Computed values

[PET-OMAD-S+D3(BJ) (machine-learned potential)] HfPtSSe3 (space group No. 8): G_VRH = 25.95 GPa, E_VRH = 67.61 GPa, Poisson's ratio (Voigt–Reuss–Hill average) = 0.303
[HSE06] NaTlO (space group Pmmn) (remark: doubtful: it relaxed to a cell whose proportions differ from the given one's by over 8%): calculated energy band gap = 1.78 eV
[PBEsol] Ir7Sn (space group No. 225), lattice fixed to that of Pt7Sn: Poisson's ratio (Voigt–Reuss–Hill average) = 0.254, longitudinal sound velocity vl (polycrystalline) = 4.743 km s⁻¹, shear sound speed (polycrystalline) = 2.723 km s⁻¹, ΘD (elastic) = 360.8 K
[r2SCAN+D3(BJ)] C2H5O3Re (space group No. 14), P = 4.5 GPa: calculated energy band gap = 3.66 eV
[SG4] Nb6NiAu (space group Pm-3): B0 = 199 GPa
[r2SCAN+rVV10] CO2 (space group No. 136), P = 2 GPa: mean atomic volume = 11.9 Å³/atom [lab value: CO2 (Pa-3) at ambient pressure: volume = 14.82 Å³/atom (150 K, diffraction)]
[r2SCAN+D3(BJ)] C4H4N8 (space group No. 14), P = 6 GPa: unit-cell parameter a = 7.161 angstrom, b = 4.920 angstrom, c-axis lattice parameter = 8.673 angstrom, ρ_calc = 2.066 g/cm3, average nearest-neighbor distance = 1.182 angstrom, shortest N–neighbor distance in the first coordination shell = 1.247 angstrom [lab value: C4H4N8 (P21/c): a = 7.488, b = 5.266 Å (single crystal, 93 K, single-crystal X-ray diffraction, on the paper's own axes)]
[HSE06] MnCdZn2 (space group No. 139): calculated energy band gap = 0.00 eV